ZnSnN2 [R3m], at 9 GPa by DFT-PBEsol -> unit cell dimension a 3.325 Å, c-axis lattice parameter 16.03 Å, mass per unit volume 6.884 g/cc, average distance from each atom to its closest neighbor 2.001 Å, minimum first-shell coordination distance d_min of Zn 1.986 Å, maximum first-shell Zn–neighbour separation r_max 2.034 Å
ordered AlAs0.875Sb0.125 [Pm, monoclinic], -2.4% strain applied along the [010] axis by DFT (r2SCAN) -> unit cell dimension a 9.726 Å, b lattice parameter 3.951 Å, c-axis lattice parameter 9.726 Å, mass per unit volume 3.836 g/cc, average distance from each atom to its closest neighbor 2.457 Å, minimum first-shell coordination distance d_min of Sb 2.584 Å
TiTa3Co8 [P-4m2, tetragonal], -3% (001) biaxial strain by DFT-PBEsol -> unit cell dimension a 4.537 Å, c-axis lattice parameter 6.809 Å, mass per unit volume 12.58 g/cc, average distance from each atom to its closest neighbor 2.398 Å, minimum first-shell coordination distance d_min of Ti 2.671 Å, maximum first-shell Ti–neighbour separation r_max 2.813 Å
vacancy-ordered double perovskite Cs2TeI6 by DFT (r2SCAN) -> unit cell dimension a 11.89 Å, mass per unit volume 4.560 g/cc, average distance from each atom to its closest neighbor 3.234 Å; vs experimental value: a = 11.589 Å (10 K, time-of-flight neutron powder diffraction), density 4.83 g/cm³ (K2PtCl6 type, calculated from X-ray cell, X-ray powder diffraction)
CdMnSe2 [R3m, rhombohedral] by DFT-PBE -> unit cell dimension a 4.285 Å, c-axis lattice parameter 20.80 Å, mass per unit volume 4.898 g/cc, average distance from each atom to its closest neighbor 2.578 Å
Sc2Pt8AlSb [R3m, rhombohedral], under 3 GPa by DFT-PBEsol -> unit cell dimension a 5.229 Å, c-axis lattice parameter 25.82 Å, mass per unit volume 14.67 g/cc, average distance from each atom to its closest neighbor 2.691 Å, average distance from the Al site to its 16 nearest neighbors 3.092 Å
ordered Al1.5Ga0.5O3 [R-3, rhombohedral] by DFT-PBEsol -> unit cell dimension a 4.830 Å, c-axis lattice parameter 26.29 Å, mass per unit volume 4.626 g/cc, average distance from each atom to its closest neighbor 1.869 Å, minimum first-shell coordination distance d_min of Al 1.852 Å, maximum first-shell Al–neighbour separation r_max 1.991 Å
Pb4SSeTe2 [Pm, monoclinic] by r2SCAN+rVV10 -> unit cell dimension a 6.370 Å, b lattice parameter 4.425 Å, c-axis lattice parameter 8.863 Å, mass per unit volume 7.943 g/cc, average distance from each atom to its closest neighbor 2.993 Å, angle β between the conventional lattice vectors a and c 90.18 deg
ZrTiN2O [Cc, monoclinic] by DFT-PBE -> unit cell dimension a 9.089 Å, b lattice parameter 5.415 Å, c-axis lattice parameter 5.755 Å, mass per unit volume 5.158 g/cc, average distance from each atom to its closest neighbor 1.966 Å, angle β between the conventional lattice vectors a and c 123.6 deg
alpha-GeTe [R3m, rhombohedral], -1.5% (0001) biaxial strain by DFT-PBEsol -> unit cell dimension a 4.100 Å, c-axis lattice parameter 10.62 Å, mass per unit volume 6.454 g/cc, average distance from each atom to its closest neighbor 2.811 Å, minimum first-shell coordination distance d_min of Ge 2.811 Å, maximum first-shell Ge–neighbour separation r_max 3.113 Å; vs experimental value: unstrained GeTe (R3m): a = 4.163 Å (powder X-ray diffraction), density 6.2 g/cm³
GaInSb2 [P3m1], +2% biaxial strain in the (0001) plane by DFT (LDA) -> unit cell dimension a 4.498 Å, c-axis lattice parameter 7.224 Å, mass per unit volume 5.616 g/cc, average distance from each atom to its closest neighbor 2.694 Å, minimum first-shell coordination distance d_min of Sb 2.642 Å, maximum first-shell Sb–neighbour separation r_max 2.806 Å
HfZrNi2Sn2 [R3m], +1% uniaxial strain along [0001] by DFT (LDA) -> unit cell dimension a 4.224 Å, c-axis lattice parameter 20.96 Å, mass per unit volume 9.605 g/cc, average distance from each atom to its closest neighbor 2.592 Å, minimum first-shell coordination distance d_min of Ni 2.589 Å, maximum first-shell Ni–neighbour separation r_max 2.632 Å
TaNbC [P3m1, trigonal] by DFT-PBEsol -> unit cell dimension a 3.103 Å, c-axis lattice parameter 4.936 Å, mass per unit volume 11.54 g/cc, average distance from each atom to its closest neighbor 2.178 Å, minimum first-shell coordination distance d_min of Ta 2.176 Å, maximum first-shell Ta–neighbour separation r_max 2.176 Å
Sc2InGaO6 [R3, rhombohedral], -1% strain applied along the [0001] axis by DFT-PBEsol -> unit cell dimension a 5.276 Å, c-axis lattice parameter 14.02 Å, mass per unit volume 5.461 g/cc, average distance from each atom to its closest neighbor 2.013 Å, minimum first-shell coordination distance d_min of O 1.957 Å, maximum first-shell O–neighbour separation r_max 2.263 Å
Cd2SnSe2Te [P3m1, trigonal], under 1.5 GPa by DFT-PBE -> unit cell dimension a 4.190 Å, c-axis lattice parameter 10.20 Å, mass per unit volume 6.734 g/cc, average distance from each atom to its closest neighbor 2.914 Å, minimum first-shell coordination distance d_min of Sn 2.990 Å, maximum first-shell Sn–neighbour separation r_max 3.095 Å
Cr2Ni6P3 [Pmmn, orthorhombic] by DFT-PBE -> unit cell dimension a 3.504 Å, b lattice parameter 12.58 Å, c-axis lattice parameter 5.619 Å